Calculated properties

| compound | symmetry | system | experiment | method | remark | result |
|---|---|---|---|---|---|---|
| Hf₂ZrTiN₄ | Cmmm, no. 65 | - | - | PET-OMAD-S (machine-learned potential) | - | formation enthalpy -1.94 eV per atom |
| Pd | Fm-3m | - | C44 = 71.1 GPa (single crystal), Poisson's ratio = 0.39 (296 K, annealed), longitudinal speed of sound = 4540 m/s (fcc, 293 K), transverse speed of sound = 1900 m/s, or 1.9 km/s (fcc), Debye temperature = 274 K (bulk value) | PBE | - | elastic constant C44 67.24 GPa; Poisson's ratio νH in the Hill approximation 0.378; polycrystalline longitudinal elastic wave velocity vl 4.490 km/s; transverse elastic wave velocity in the polycrystal 1.987 km/s; elastic Debye temperature θD 268.8 K |
| GaSe | - | sheet, -1% uniaxial strain along the shortest lattice vector | - | PET-MAD-S 1.6 (machine-learned potential) | without LO-TO splitting | top zone-centre optical mode 302 1/cm |
| GeSiO₄ | P2₁, no. 4 | - | - | PBE | - | lattice parameter a 5.079 Å; unit-cell edge length b 5.116 Å; unit cell dimension c 7.144 Å; density 2.947 g/cm³; β angle of the conventional unit cell 90.27 degrees |
| Ge5Sn | I-4m2 | -0.75% uniaxial strain along [001] | - | GFN1-xTB (tight binding) | - | volume per atom 25.5 Å³ per atom |
| OsPSb | Pmn2₁, no. 31 | - | - | PBE | - | CBM effective mass 0.65 m0 |
| MnFe₂Co | P3m1, no. 156 | - | - | PBEsol | - | formation enthalpy -0.01 eV per atom |
| NiSi₂ | Fm3̄m, no. 225 | uniaxial strain ε = -3% along [110] | unstrained NiSi2 (cubic, Fm-3m): density = 4.83 g/cm³ (298 K) | PBEsol | - | density 4.918 g/cm³; ⟨dNN⟩ 2.318 Å; minimum distance from Si to its nearest neighbors 2.318 Å; longest center-to-vertex distance in the Si coordination polyhedron 2.337 Å; strain averaged over the two transverse directions 1.081 % |
| phenacite-type Ge₃N₄ | - | - | a = 8.028, c = 3.077 Å (β); Ge3N4 (phase not stated): density = 5.2 g/cm³ | PBE | - | lattice parameter a 8.157 Å; unit cell dimension c 3.124 Å; density 5.054 g/cm³; ⟨dNN⟩ 1.860 Å; closest interatomic contact involving germanium 1.858 Å |
| Zr₂TiNiSi₄ | Pm, no. 6 | uniaxial strain ε = -2% along [010] | - | PBE | - | density of states within about 0.2 eV of the Fermi energy 0.519 states/eV per atom; strain energy Es 3.266 meV atom⁻¹; σ_uniaxial (tensile > 0) -3.304 GPa |
| La₂ScInO₆ | P2₁/c, no. 14 | (001) in-plane biaxial strain of +2.4%, no out-of-plane cell relaxation | - | PBEsol | - | mh* (harmonic average over directions) 1.250 m0; avg. in-plane stress (+ = tension) 8.169 GPa |
| HgZnS2 | P63mc | +2.25% uniaxial strain along [1-100], other dimensions held | - | PET-OMAD-S+D3(BJ) (machine-learned potential) | - | strain energy Es 3.146 meV atom⁻¹; σ_uniaxial (tensile > 0) 2.075 GPa |
| Co3Pd | Imm2 | -3% uniaxial strain along [100], other dimensions held | - | PBEsol | - | density of states within about 0.2 eV of the Fermi energy 0.877 states/eV per atom; avg. Fermi velocity vF 3.417 10⁵ m/s; spin polarisation of the electronic states near the Fermi level -69.01 %; largest local magnetic moment (spin contribution) 1.716 Bohr magnetons; σ_uniaxial (tensile > 0) -13.72 GPa |
| TaSe₂ | - | sheet, under an in-plane biaxial strain of +2.4% | - | r2SCAN | - | density of states within about 0.2 eV of the Fermi energy 0.814 states/eV per atom; strain energy Es 15.81 meV atom⁻¹; average in-plane stress (tensile positive) 3.141 N/m |
| ZrTiSn₂S₈ | C2/m, no. 12 | - | - | PET-OMAD-S (machine-learned potential) | - | formation enthalpy -0.89 eV per atom |
| TlGaS₂ | - | sheet | - | HSE06@PBE | doubtful | ionisation energy 6.21 eV |
| RuNiCu | I4mm | - | - | PBEsol | - | calculated energy gap 0.00 eV |
| cubic perovskite YAlO₃ | - | - | - | PBE | - | mh* (harmonic average over directions) 0.752 m0; Hill shear modulus 137.7 GPa; Young's modulus E in the Hill approximation 336.5 GPa; elastic constant C11 368.8 GPa; elastic constant C12 117.8 GPa |
| Li₂Ag | P6/mmm, no. 191 | lattice parameters set to Li₂Pt values | - | WC | - | basal-plane ρλ 9.107 10⁻¹⁶ Ω m²; ρ × λ parallel to the c axis 8.884 10⁻¹⁶ Ω m² |
| B82 Ni₂In | - | under 1.5 GPa | Ni2In (P63/mmc) at ambient pressure: volume = 13.56 Å³/atom (diffraction) | PET-OMat-S (machine-learned potential) | - | volume per atom 13.9 Å³ per atom |
| MoAl₄ | Immm, no. 71 | lattice parameters set to MoGa₄ values | - | RPBE | - | calculated energy gap 0.00 eV |
| cubic BaTiO3 | Pm-3m | +0.75% biaxial strain in the (001) plane | - | PBEsol | doubtful | mh* (harmonic average over directions) 1.112 m0 |
| WMoAsP | Pmm2, no. 25 | - | - | PBE | - | density of states within about 0.4 eV of the Fermi energy 0.470 states/eV per atom |
| HfTi3O8 | P2 | - | - | GFN1-xTB (tight binding) | - | volume per atom 9.7 Å³ per atom |
| L21 Ni₂MgSn | - | - | volume = 14.17 Å³/atom (diffraction) | WC | - | volume per atom 14.3 Å³ per atom |
| GeSi₇ | R3, no. 146 | (0001)-plane biaxial strain: -1% | - | PET-OMAD-S (machine-learned potential) | - | volume per atom 18.1 Å³ per atom |
| AlB2-type YB₂ | - | - | a = 3.3 Å (AlB2 type), density = 5.07 g/cm³ (AlB2 type, X-ray density) | PBE | - | lattice parameter a 3.292 Å; unit cell dimension c 3.851 Å; density 5.077 g/cm³; ⟨dNN⟩ 2.169 Å; minimum distance from Y to its nearest neighbors 2.706 Å; longest center-to-vertex distance in the Y coordination polyhedron 2.706 Å |
| PbBi₂Te₄ | I4̄m2, no. 119 | under 1.5 GPa | - | PBE | - | volume strain εV -3.960 % |
| HfTiSe₄ | Cmmm, no. 65 | uniaxial strain ε = +1.5% along [100] | - | PBEsol | - | density of states within about 0.2 eV of the Fermi energy 0.148 states/eV per atom; strain energy Es 2.266 meV atom⁻¹; σ_uniaxial (tensile > 0) 2.137 GPa |
| Sr₃VCr₂O₉ | P6₃/mmc, no. 194 | - | - | PBE+U | - | lattice parameter a 5.539 Å; unit cell dimension c 13.65 Å |
| SrPbPI | Pmm2 | - | - | PBE+D3 | - | formation enthalpy -0.71 eV per atom |
| CdHgZnTe3 | Cm | - | - | r2SCAN | - | lattice parameter a 15.03 Å; unit-cell edge length b 4.524 Å; unit cell dimension c 6.430 Å; density 6.395 g/cm³; ⟨dNN⟩ 2.712 Å; β angle of the conventional unit cell 115.3 degrees |